DFT results

- intermetallic Y3Hf3CoHg2 (space group Amm2): r2SCAN calculated band-gap energy 0.00 eV
- WO3 (space group P-421m), at 8 GPa: r2SCAN enthalpy difference with respect to the P4/ncc structure 33.00 meV per atom
- Pt2PdNiSi4 (platinum palladium nickel silicide) (space group Pm), -1% (001) biaxial strain: PBEsol length of lattice vector a 5.386 Å, lattice parameter b 3.474 Å, c 5.950 Å, mass density 9.958 g/cc, mean nearest-neighbour distance 2.368 Å, shortest bond length from Si to its first coordination sphere 2.331 Å
- HfZrCN (space group P3m1): PET-OMat-S (machine-learned potential) C44 117.0 GPa, isotropic Poisson ratio (VRH) 0.240, aggregate compressional wave velocity VP 6.517 km/s, transverse sound velocity vt of the polycrystalline aggregate 3.812 km/s, elastic Debye temperature θD 543.9 K
- intermetallic MnRu2Al (space group I4/mmm): r²SCAN+rVV10 average DOS within approximately ±0.4 eV of the Fermi level 0.433 states/eV per atom, largest local spin magnetic moment μ_spin 2.866 μB
- Ca2NiVO6 (space group P4/mmm): PBE (remark: doubtful) average DOS within approximately ±0.2 eV of the Fermi level 0.145 states/eV per atom
- NaGeNO (space group Pca21), +3% shear strain between [001] and [010]: PBEsol mean nearest-neighbour distance 1.913 Å, largest Ge–ligand distance in the first coordination shell 1.877 Å
- 8H-SiC (space group P63mc), -1.6% uniaxial strain along [1-100]: Tersoff (force field) volume 10.0 Å³ per atom [experiment: unstrained SiC (8-layer polytype, P63mc): volume 10.34 Å³/atom (diffraction)]
- InTe (indium telluride) (space group R3m): PBEsol+D3(BJ) (remark: doubtful: it includes the strain energy of another functional's geometry) relative total energy (C2/m phase taken as zero) 28.18 meV per atom
- BaCaTi2O6 (space group I-42m), on the lattice of SrCaTi2O6: PBEsol calculated band-gap energy 2.08 eV
- NbSi4C5 (space group P3m1): PBEsol average DOS within approximately ±0.2 eV of the Fermi level 0.236 states/eV per atom
- half-Heusler TiPtGe (space group F-43m): GW (G₀W₀@PBEsol) calculated smallest valence-to-conduction band gap at the same k-point 2.222 eV
- KH2PO3S (space group Cm), +1% (010) biaxial strain: PBEsol (remark: doubtful) hole conductivity effective mass (directional harmonic mean) 8.239 m_e
- Ti3VC2N2 (space group R3m), -4.5% biaxial strain in (0001), no Poisson relaxation: PBEsol mean nearest-neighbour distance 2.034 Å, shortest bond length from Ti to its first coordination sphere 2.031 Å, largest Ti–ligand distance in the first coordination shell 2.071 Å
- Y3InN4 (yttrium indium nitride) (space group R-3m), -2.4% strain along [0001], no Poisson relaxation: r2SCAN mean nearest-neighbour distance 2.392 Å, shortest bond length from Y to its first coordination sphere 2.380 Å, largest Y–ligand distance in the first coordination shell 2.427 Å
- stannite Cu2ZnSnSe4, -0.8% (001) biaxial strain: PBEsol εzz (z normal to the (001) plane) 1.023 %